Calculated properties

Boltzmann equation in r2SCAN run on Mg2SnGeN4 in Pc, temperature: 300 finished: direction-averaged lattice contribution to the thermal conductivity at 300 K from Boltzmann transport theory at the r2SCAN level = 45.00 W/m·K, lowest directional κL at 300 K (r2SCAN, phonon BTE) = 41.78 W/m·K, highest-to-lowest directional ratio of lattice thermal conductivity κl at 300 K obtained by solving the BTE with r2SCAN force constants = 1.15, mean fractional phonon linewidth at T = 300 K from r²SCAN Boltzmann transport calculations = 0.42 %, Wigner coherence term as a fraction of the total lattice thermal conductivity at 300 K (r2SCAN, Boltzmann transport) = 0.28 %
Boltzmann equation in r2SCAN run on Sr5Bi2O2 in C2/m, temperature: 300 finished: direction-averaged lattice contribution to the thermal conductivity at 300 K from Boltzmann transport theory at the r2SCAN level = 1.16 W/m·K, smallest principal value of the lattice thermal conductivity tensor at 300 K calculated with the r²SCAN functional = 1.02 W/m·K, highest-to-lowest directional ratio of lattice thermal conductivity κl at 300 K obtained by solving the BTE with r2SCAN force constants = 1.22, mean fractional phonon linewidth at T = 300 K from r²SCAN Boltzmann transport calculations = 5.71 %, Wigner coherence term as a fraction of the total lattice thermal conductivity at 300 K (r2SCAN, Boltzmann transport) = 15.27 %
Boltzmann equation in r2SCAN run on Zn2GeSe4 in I-4, temperature: 300, grain: 20 finished: direction-averaged lattice contribution to the thermal conductivity at 300 K from Boltzmann transport theory at the r2SCAN level = 7.33 W/m·K, lowest directional κL at 300 K (r2SCAN, phonon BTE) = 6.45 W/m·K, highest-to-lowest directional ratio of lattice thermal conductivity κl at 300 K obtained by solving the BTE with r2SCAN force constants = 1.20, mean fractional phonon linewidth at T = 300 K from r²SCAN Boltzmann transport calculations = 0.89 %, Wigner coherence term as a fraction of the total lattice thermal conductivity at 300 K (r2SCAN, Boltzmann transport) = 0.89 %, average lattice thermal conductivity at 300 K for a grain size of 20 nm (r2SCAN) = 1.91 W/m·K
Boltzmann equation in r2SCAN+rVV10 run on MgZn4Se5 in I-4, temperature: 300 finished: direction-averaged lattice contribution to the thermal conductivity at 300 K from Boltzmann transport theory at the r2SCAN level = 13.50 W/m·K, lowest directional κL at 300 K (r2SCAN, phonon BTE) = 13.11 W/m·K, highest-to-lowest directional ratio of lattice thermal conductivity κl at 300 K obtained by solving the BTE with r2SCAN force constants = 1.04, mean fractional phonon linewidth at T = 300 K from r²SCAN Boltzmann transport calculations = 0.95 %, Wigner coherence term as a fraction of the total lattice thermal conductivity at 300 K (r2SCAN, Boltzmann transport) = 1.16 %
Boltzmann equation in r2SCAN+rVV10 run on ScSbS3 in Pnma, temperature: 300 finished: direction-averaged lattice contribution to the thermal conductivity at 300 K from Boltzmann transport theory at the r2SCAN level = 2.65 W/m·K, lowest directional κL at 300 K (r2SCAN, phonon BTE) = 1.12 W/m·K, highest-to-lowest directional ratio of lattice thermal conductivity κl at 300 K obtained by solving the BTE with r2SCAN force constants = 4.75, mean fractional phonon linewidth at T = 300 K from r²SCAN Boltzmann transport calculations = 2.39 %, Wigner coherence term as a fraction of the total lattice thermal conductivity at 300 K (r2SCAN, Boltzmann transport) = 7.87 %
Boltzmann equation in r2SCAN run on HgCd2Te3 in Cmc21, temperature: 300 finished: direction-averaged lattice contribution to the thermal conductivity at 300 K from Boltzmann transport theory at the r2SCAN level = 0.98 W/m·K, lowest directional κL at 300 K (r2SCAN, phonon BTE) = 0.89 W/m·K, highest-to-lowest directional ratio of lattice thermal conductivity κl at 300 K obtained by solving the BTE with r2SCAN force constants = 1.25, mean fractional phonon linewidth at T = 300 K from r²SCAN Boltzmann transport calculations = 5.63 %, Wigner coherence term as a fraction of the total lattice thermal conductivity at 300 K (r2SCAN, Boltzmann transport) = 10.65 %
Boltzmann equation in r2SCAN+rVV10 run on MgZn2Se3 in Cmc21, temperature: 300 finished: direction-averaged lattice contribution to the thermal conductivity at 300 K from Boltzmann transport theory at the r2SCAN level = 11.80 W/m·K, lowest directional κL at 300 K (r2SCAN, phonon BTE) = 10.89 W/m·K, highest-to-lowest directional ratio of lattice thermal conductivity κl at 300 K obtained by solving the BTE with r2SCAN force constants = 1.19, mean fractional phonon linewidth at T = 300 K from r²SCAN Boltzmann transport calculations = 0.93 %, Wigner coherence term as a fraction of the total lattice thermal conductivity at 300 K (r2SCAN, Boltzmann transport) = 1.08 %; vs measured: MgZn2Se3 (alloy, P63mc): thermal conductivity 2.287 W/(m K) (295 K, photopyroelectric calorimetry)
Boltzmann equation in r2SCAN run on Zn2GaO2N in Cmc21, temperature: 300, grain: 20 finished: direction-averaged lattice contribution to the thermal conductivity at 300 K from Boltzmann transport theory at the r2SCAN level = 35.50 W/m·K, lowest directional κL at 300 K (r2SCAN, phonon BTE) = 25.82 W/m·K, highest-to-lowest directional ratio of lattice thermal conductivity κl at 300 K obtained by solving the BTE with r2SCAN force constants = 1.60, mean fractional phonon linewidth at T = 300 K from r²SCAN Boltzmann transport calculations = 0.79 %, Wigner coherence term as a fraction of the total lattice thermal conductivity at 300 K (r2SCAN, Boltzmann transport) = 0.66 %, average lattice thermal conductivity at 300 K for a grain size of 20 nm (r2SCAN) = 7.9 W/m·K
Boltzmann equation in r2SCAN run on HfMoC2 in P63/mmc, temperature: 300, grain: 20 (remark: without scattering by electrons; metallic, and in good metals electrons carry most of the heat; the lattice part leaves out scattering by electrons, so may be too high) finished: direction-averaged lattice contribution to the thermal conductivity at 300 K from Boltzmann transport theory at the r2SCAN level = 66.88 W/m·K, lowest directional κL at 300 K (r2SCAN, phonon BTE) = 34.57 W/m·K, highest-to-lowest directional ratio of lattice thermal conductivity κl at 300 K obtained by solving the BTE with r2SCAN force constants = 2.40, average lattice thermal conductivity at 300 K for a grain size of 20 nm (r2SCAN) = 10.54 W/m·K
Boltzmann equation in r2SCAN run on karrooite (MgTi2O5), temperature: 300 finished: direction-averaged lattice contribution to the thermal conductivity at 300 K from Boltzmann transport theory at the r2SCAN level = 9.94 W/m·K, lowest directional κL at 300 K (r2SCAN, phonon BTE) = 9.30 W/m·K, highest-to-lowest directional ratio of lattice thermal conductivity κl at 300 K obtained by solving the BTE with r2SCAN force constants = 1.17, mean fractional phonon linewidth at T = 300 K from r²SCAN Boltzmann transport calculations = 2.88 %, Wigner coherence term as a fraction of the total lattice thermal conductivity at 300 K (r2SCAN, Boltzmann transport) = 7.15 %
Boltzmann equation in r2SCAN+rVV10 run on CdBe2Se3 in Cmc21, temperature: 300 finished: direction-averaged lattice contribution to the thermal conductivity at 300 K from Boltzmann transport theory at the r2SCAN level = 11.10 W/m·K, lowest directional κL at 300 K (r2SCAN, phonon BTE) = 9.98 W/m·K, highest-to-lowest directional ratio of lattice thermal conductivity κl at 300 K obtained by solving the BTE with r2SCAN force constants = 1.21, mean fractional phonon linewidth at T = 300 K from r²SCAN Boltzmann transport calculations = 0.70 %, Wigner coherence term as a fraction of the total lattice thermal conductivity at 300 K (r2SCAN, Boltzmann transport) = 1.29 %
Boltzmann equation in r2SCAN+rVV10 run on SrSn2O3 in P21/c, temperature: 300 finished: direction-averaged lattice contribution to the thermal conductivity at 300 K from Boltzmann transport theory at the r2SCAN level = 3.41 W/m·K, lowest directional κL at 300 K (r2SCAN, phonon BTE) = 1.16 W/m·K, highest-to-lowest directional ratio of lattice thermal conductivity κl at 300 K obtained by solving the BTE with r2SCAN force constants = 4.77, mean fractional phonon linewidth at T = 300 K from r²SCAN Boltzmann transport calculations = 1.80 %, Wigner coherence term as a fraction of the total lattice thermal conductivity at 300 K (r2SCAN, Boltzmann transport) = 8.00 %
Boltzmann equation in r2SCAN+rVV10 run on SnV4O12 in P-1, temperature: 300 finished: direction-averaged lattice contribution to the thermal conductivity at 300 K from Boltzmann transport theory at the r2SCAN level = 3.38 W/m·K, lattice thermal conductivity along the least conductive direction at 300 K (dispersion-corrected r2SCAN) = 2.19 W/m·K, highest-to-lowest directional ratio of lattice thermal conductivity κl at 300 K obtained by solving the BTE with r2SCAN force constants = 2.07, mean fractional phonon linewidth at T = 300 K from r²SCAN Boltzmann transport calculations = 4.18 %, Wigner coherence term as a fraction of the total lattice thermal conductivity at 300 K (r2SCAN, Boltzmann transport) = 18.41 %
Boltzmann equation in r2SCAN run on Cu2CdSiSeS3 in Pmn21, temperature: 300 finished: direction-averaged lattice contribution to the thermal conductivity at 300 K from Boltzmann transport theory at the r2SCAN level = 3.51 W/m·K, lowest directional κL at 300 K (r2SCAN, phonon BTE) = 2.90 W/m·K, highest-to-lowest directional ratio of lattice thermal conductivity κl at 300 K obtained by solving the BTE with r2SCAN force constants = 1.32, mean fractional phonon linewidth at T = 300 K from r²SCAN Boltzmann transport calculations = 2.95 %, Wigner coherence term as a fraction of the total lattice thermal conductivity at 300 K (r2SCAN, Boltzmann transport) = 3.13 %
Boltzmann equation in r2SCAN run on Cu2CdSiTe2S2 in C2 finished: direction-averaged lattice contribution to the thermal conductivity at 300 K from Boltzmann transport theory at the r2SCAN level = 3.75 W/m·K, lowest directional κL at 300 K (r2SCAN, phonon BTE) = 3.47 W/m·K, highest-to-lowest directional ratio of lattice thermal conductivity κl at 300 K obtained by solving the BTE with r2SCAN force constants = 1.13, mean fractional phonon linewidth at T = 300 K from r²SCAN Boltzmann transport calculations = 2.76 %, Wigner coherence term as a fraction of the total lattice thermal conductivity at 300 K (r2SCAN, Boltzmann transport) = 1.93 %
Boltzmann equation in r2SCAN run on Cd3MnTe4 in I-42m, temperature: 300, grain: 50 (remark: without scattering by spins) finished: direction-averaged lattice contribution to the thermal conductivity at 300 K from Boltzmann transport theory at the r2SCAN level = 4.78 W/m·K, lowest directional κL at 300 K (r2SCAN, phonon BTE) = 4.61 W/m·K, highest-to-lowest directional ratio of lattice thermal conductivity κl at 300 K obtained by solving the BTE with r2SCAN force constants = 1.05, average lattice thermal conductivity at 300 K for a grain size of 50 nm (r2SCAN) = 1.5 W/m·K
Boltzmann equation in r2SCAN+rVV10 run on Be4Te3Se in I-42m, temperature: 300 finished: direction-averaged lattice contribution to the thermal conductivity at 300 K from Boltzmann transport theory at the r2SCAN level = 41.50 W/m·K, lowest directional κL at 300 K (r2SCAN, phonon BTE) = 39.99 W/m·K, highest-to-lowest directional ratio of lattice thermal conductivity κl at 300 K obtained by solving the BTE with r2SCAN force constants = 1.06, mean fractional phonon linewidth at T = 300 K from r²SCAN Boltzmann transport calculations = 0.25 %, Wigner coherence term as a fraction of the total lattice thermal conductivity at 300 K (r2SCAN, Boltzmann transport) = 0.30 %
Boltzmann equation in r2SCAN run on Ho2C2Te in C2/m, temperature: 300, grain: 20 (remark: without scattering by electrons; metallic, and in good metals electrons carry most of the heat; the lattice part leaves out scattering by electrons, so may be too high) finished: direction-averaged lattice contribution to the thermal conductivity at 300 K from Boltzmann transport theory at the r2SCAN level = 6.70 W/m·K, lowest directional κL at 300 K (r2SCAN, phonon BTE) = 5.98 W/m·K, highest-to-lowest directional ratio of lattice thermal conductivity κl at 300 K obtained by solving the BTE with r2SCAN force constants = 1.26, average lattice thermal conductivity at 300 K for a grain size of 20 nm (r2SCAN) = 3.09 W/m·K
Boltzmann equation in r2SCAN run on Hf3SnO8 in P1, temperature: 300 finished: direction-averaged lattice contribution to the thermal conductivity at 300 K from Boltzmann transport theory at the r2SCAN level = 7.06 W/m·K, lowest directional κL at 300 K (r2SCAN, phonon BTE) = 6.08 W/m·K, highest-to-lowest directional ratio of lattice thermal conductivity κl at 300 K obtained by solving the BTE with r2SCAN force constants = 1.26, mean relative phonon linewidth at 300 K (r2SCAN) = 1.7 %, wave-like tunneling fraction of the lattice thermal conductivity at 300 K calculated with r2SCAN = 4.55 %
Boltzmann equation in r2SCAN+rVV10 run on Sn2SeS in P21/m, temperature: 300 finished: direction-averaged lattice contribution to the thermal conductivity at 300 K from Boltzmann transport theory at the r2SCAN level = 1.73 W/m·K, lowest directional κL at 300 K (r2SCAN, phonon BTE) = 0.88 W/m·K, highest-to-lowest directional ratio of lattice thermal conductivity κl at 300 K obtained by solving the BTE with r2SCAN force constants = 3.40, mean fractional phonon linewidth at T = 300 K from r²SCAN Boltzmann transport calculations = 2.10 %, Wigner coherence term as a fraction of the total lattice thermal conductivity at 300 K (r2SCAN, Boltzmann transport) = 5.00 %
Boltzmann equation in r2SCAN run on Zn3BeS4 in I-42m, temperature: 300, grain: 20 finished: direction-averaged lattice contribution to the thermal conductivity at 300 K from Boltzmann transport theory at the r2SCAN level = 18.89 W/m·K, lowest directional κL at 300 K (r2SCAN, phonon BTE) = 18.51 W/m·K, highest-to-lowest directional ratio of lattice thermal conductivity κl at 300 K obtained by solving the BTE with r2SCAN force constants = 1.06, mean fractional phonon linewidth at T = 300 K from r²SCAN Boltzmann transport calculations = 0.75 %, Wigner coherence term as a fraction of the total lattice thermal conductivity at 300 K (r2SCAN, Boltzmann transport) = 0.55 %, average lattice thermal conductivity at 300 K for a grain size of 20 nm (r2SCAN) = 2.91 W/m·K
Boltzmann equation in r2SCAN run on Cu2MgSiSe2S2 in Pmn21, temperature: 300 finished: direction-averaged lattice contribution to the thermal conductivity at 300 K from Boltzmann transport theory at the r2SCAN level = 3.92 W/m·K, lowest directional κL at 300 K (r2SCAN, phonon BTE) = 3.17 W/m·K, highest-to-lowest directional ratio of lattice thermal conductivity κl at 300 K obtained by solving the BTE with r2SCAN force constants = 1.46, mean fractional phonon linewidth at T = 300 K from r²SCAN Boltzmann transport calculations = 2.69 %, Wigner coherence term as a fraction of the total lattice thermal conductivity at 300 K (r2SCAN, Boltzmann transport) = 4.04 %
Boltzmann equation in r2SCAN run on RbCuHfSe3 in Cmcm, temperature: 300 finished: direction-averaged lattice contribution to the thermal conductivity at 300 K from Boltzmann transport theory at the r2SCAN level = 1.57 W/m·K, lowest directional κL at 300 K (r2SCAN, phonon BTE) = 0.52 W/m·K, highest-to-lowest directional ratio of lattice thermal conductivity κl at 300 K obtained by solving the BTE with r2SCAN force constants = 4.44, mean relative phonon linewidth at 300 K (r2SCAN) = 3.9 %, wave-like tunneling fraction of the lattice thermal conductivity at 300 K calculated with r2SCAN = 10.49 %
Boltzmann equation in r2SCAN+D4 run on Ge8Se7S in P-1 finished: direction-averaged lattice contribution to the thermal conductivity at 300 K from Boltzmann transport theory at the r2SCAN level = 3.90 W/m·K, mean phonon Γ/ω (r2SCAN+vdW, 300 K) = 0.9 %, lowest directional κL at 300 K (r2SCAN, phonon BTE) = 1.52 W/m·K, ratio of the largest to the smallest principal lattice thermal conductivity at 300 K in r2SCAN with van der Waals interactions = 4.63